DFT results

Q: What does HSE06@PBE give for Ba₂CaHf₃O₉ (Amm2) (uniaxially strained by +2.4% along [100])?
A: The computed band-gap energy is 5.3 eV.

Q: What does PBE+D3(BJ) give for MgAg₂ (Cmcm) (at 8 GPa)?
A: The computed band-gap energy is 0.0 eV.

Task: estimate the WC result for BaSbCl (Cc) (uniaxially strained by +0.5% along [010]) (remark: doubtful: the gap is so narrow that the bands may be crossed or inverted).
Answer: computed band-gap energy 0.0 eV

Task: estimate the HSE06@PBE result for β-trisilicon tetranitride (at 8 GPa).
Answer: computed band-gap energy 5.8 eV
Experiment gives Si3N4 (cubic spinel, Fd-3m) at ambient pressure a band gap of 4.8 eV (powder, soft X-ray absorption and emission spectroscopy).

Q: What does revTPSS give for In2CO (R-3m)?
A: The computed band-gap energy is 0.0 eV.

Q: What does r2SCAN+rVV10 give for NiMn (Amm2) (at 10 GPa)?
A: The computed band-gap energy is 0.0 eV.
Experiment gives NiMn (L1_0, P4/mmm) at ambient pressure a band gap of 0 eV (a metal, no gap).

Task: estimate the r2SCAN result for rock salt barium monoselenide (uniaxially strained by +3.6% along [111]).
Answer: computed band-gap energy 2.3 eV
In experiments on unstrained BaSe (Fm-3m), the band gap is 3.7 eV.

Task: estimate the PBE result for emplectite CuBiS₂ (uniaxially strained by -3% along [100]).
Answer: computed band-gap energy 0.6 eV
In the lab, unstrained CuBiS2 (Pnma) shows a band gap of 1.65 eV.

Q: What does rSCAN give for a sheet of ZrTiSe4 (-1% biaxial strain in its plane)?
A: The computed band-gap energy is 0.0 eV.

Q: What does PBE give for ordered Ga₀.₄Al₀.₆As (R3m)?
A: The computed band-gap energy is 0.8 eV.

Task: estimate the vdW-DF-cx result for VPtS₂Se₂ (P3̄m1) (biaxial ε∥ = -0.8%, (0001) plane).
Answer: computed band-gap energy 0.0 eV

Task: estimate the HSE06 result for ordered Sc₀.₇₅In₀.₂₅N (C2/m).
Answer: computed band-gap energy 2.1 eV

Q: What does PBEsol give for TiMoN₂O₂ (C2/m) (biaxial ε∥ = -0.5%, (010) plane)?
A: The computed band-gap energy is 1.5 eV.

Q: What does PBE give for TiNbO4 (R-3m)?
A: The computed band-gap energy is 0.0 eV.

Task: estimate the PBEsol result for an isolated sheet of AgPb₄O₄Cl (biaxial in-plane strain ε = +1%).
Answer: computed band-gap energy 2.9 eV

Task: estimate the HSE06@PBE result for PbHgSSe (R3m).
Answer: computed band-gap energy 0.9 eV

Q: What does HSE06@PBE give for Na₆S₅O (P31m) (biaxial ε∥ = +3.6%, (0001) plane)?
A: The computed band-gap energy is 2.1 eV.

Task: estimate the PBE result for Pt3Ge2 (Cmcm).
Answer: computed band-gap energy 0.0 eV

Task: estimate the PBE0@PBE result for Ga₂Al₄AsPSb₄ (P3m1) (biaxial ε∥ = -0.8%, (0001) plane).
Answer: computed band-gap energy 1.4 eV

Task: estimate the GW (G₀W₀@PBE) result for 2H-tungsten(IV) selenide (P6₃/mmc) (biaxial ε∥ = -1.2%, (0001) plane) (remark: doubtful).
Answer: computed band-gap energy 1.4 eV
Experimentally, unstrained WSe2 (P63/mmc) has a band gap of 1.2 eV (indirect).

Q: What does GLLB-SC give for BP (R3m)?
A: The computed band-gap energy is 1.4 eV.
Measurements on BP (F-43m) find a band gap of 2.0 eV (300 K).

Task: estimate the PBEsol result for LiAc₄HgGe₂ (R3̄m) (uniaxially strained by +3% along [0001]).
Answer: computed band-gap energy 0.0 eV

Task: estimate the HSEsol result for In₂NSb (P4̄m2).
Answer: computed band-gap energy 0.0 eV

Q: What does r2SCAN give for niobium(IV) oxide (NbO₂) (P4₂/mnm) (using the RuO₂ cell parameters)?
A: The computed band-gap energy is 0.0 eV.
As measured, unstrained NbO2 (I41/a) has a band gap of 0.88 eV.